Computed values

Q: What does DFT-PBE give for Eu3FeO (space group Pm-3m, #221) ((110) in-plane biaxial strain of -2%)?
A: The net magnetization is 4.74 μ_B/atom.

Q: What does DFT-r2SCAN give for Co2RuSi (space group Fm-3m, #225)?
A: The net magnetization is 1.22 μ_B/atom.

Task: estimate the DFT-PBE result for NiMn (space group P4/mmm, #123) (uniaxial [001] strain of -1.5%).
Answer: net magnetization 0.00 μ_B/atom

Q: What does WC give for VNb2TaO8 (space group Pm, #6) (sheared by +2.25% between the [010] and [100] axes)?
A: The net magnetization is 0.20 μ_B/atom.

Q: What does DFT-PBE give for V6GaSn (space group Pm-3, #200) (collinear AFM, moments changing sign from one (111) plane to the next)?
A: The net magnetization is 0.00 μ_B/atom.

Q: What does DFT-PBEsol give for Mg14CuCoO16 (space group P4/mmm) (-1.5% biaxial strain in the (001) plane) (remark: doubtful: a reported test of magnetic order or of stability may not show what is said of it)?
A: The net magnetization is 0.10 μ_B/atom.

In the lab, FePt3 (disordered fcc, Fm-3m) at ambient pressure shows a saturation moment per atom of 1 μB (disordered by cold working, low temperature).
Q: What does DFT-PBEsol give for FePt3 (space group P4/mmm, #123) (under 1.5 GPa)?
A: The net magnetization is 0.00 μ_B/atom.

Task: estimate the WC result for a sheet of VSnS2Se2.
Answer: net magnetization 0.13 μ_B/atom

Task: estimate the rSCAN result for ScBiMn2O6 (space group R3, #146) (uniaxial [0001] strain of +3.6%).
Answer: net magnetization 0.80 μ_B/atom

Q: What does rev-vdW-DF2 give for Ge2V2Te5 (space group P-3m1, #164) (lattice fixed to that of Ge2Sb2Te5)?
A: The net magnetization is 0.45 μ_B/atom.

Task: estimate the DFT-r2SCAN result for TaCo (space group Pm-3m, #221).
Answer: net magnetization 0.00 μ_B/atom

Q: What does DFT-PBEsol give for CoPtNi (space group P3m1, #156) (+1.5% [11-20] uniaxial strain, lateral dimensions fixed)?
A: The net magnetization is 0.89 μ_B/atom.

Q: What does DFT-PBE give for Mg4VN4 (space group P-43m, #215) ((001) in-plane biaxial strain of -1.2%)?
A: The net magnetization is 0.11 μ_B/atom.

Q: What does DFT-PBEsol give for ErAgSn (space group F-43m, #216)?
A: The net magnetization is 0.88 μ_B/atom.

Q: What does DFT-PBE give for Ti2VSnSe8 (space group P-3m1)?
A: The net magnetization is 0.09 μ_B/atom.

Q: What does WC give for PtPd4CoSi3 (space group Pm, #6) (sheared by +4.5% between the [001] and [010] axes)?
A: The net magnetization is 0.09 μ_B/atom.

Task: estimate the WC result for IrCu (space group Pm-3m, #221) (remark: doubtful).
Answer: net magnetization 0.26 μ_B/atom

Task: estimate the DFT (LDA) result for CsCl-type TiCo.
Answer: net magnetization 0.00 μ_B/atom

Q: What does DFT-PBEsol give for zinc-blende FeO (space group F-43m) (remark: not the ground state)?
A: The net magnetization is 2.00 μ_B/atom.

Q: What does DFT-PBE give for CaNi4C (space group P6/mmm, #191)?
A: The net magnetization is 0.00 μ_B/atom.

Q: What does rev-vdW-DF2 give for VReS2Te2 (space group P-6m2, #187)?
A: The net magnetization is 0.15 μ_B/atom.

As measured, SrFe0.5Ni0.5O3 (alloy, Pm-3m) has a saturation moment per atom of 0.36 μB (5 K, SQUID magnetometry).
Task: estimate the DFT-PBE result for Sr2FeNiO6 (space group P4/mmm, #123) (remark: doubtful).
Answer: net magnetization 0.38 μ_B/atom

Task: estimate the DFT-PBE result for Co3Ge2S2 (space group R-3m, #166).
Answer: net magnetization 0.11 μ_B/atom

Task: estimate the DFT-r2SCAN result for FeCu2PtNi4 (space group P4mm, #99).
Answer: net magnetization 0.72 μ_B/atom

Q: What does DFT-PBEsol give for CuCrO2 (space group C2/m) (-1% biaxial strain in the (001) plane)?
A: The net magnetization is 0.00 μ_B/atom.

Q: What does DFT (LDA) give for O3-NaCrO2 (space group R-3m, #166) (uniaxial [1-100] strain of -2%) (remark: not the ground state)?
A: The net magnetization is 0.75 μ_B/atom.

Q: What does LAK give for cubic perovskite LaCrO3 (remark: not the ground state)?
A: The net magnetization is 0.60 μ_B/atom.

Task: estimate the PBE+U result for a sheet of CdMnCl4.
Answer: net magnetization 0.83 μ_B/atom

Q: What does DFT-r2SCAN give for CsNiF4 (space group P4/n, #85)?
A: The net magnetization is 0.17 μ_B/atom.

Q: What does DFT-PBE give for CaPdCoP2 (space group I-4m2, #119)?
A: The net magnetization is 0.00 μ_B/atom.

Q: What does DFT (LDA) give for CeRu2Si2 (space group I4/mmm) (-3% biaxial strain in the (100) plane)?
A: The net magnetization is 0.00 μ_B/atom.

Q: What does DFT-PBE give for Co3Ni3Cd2C2 (space group P4mm, #99)?
A: The net magnetization is 0.10 μ_B/atom.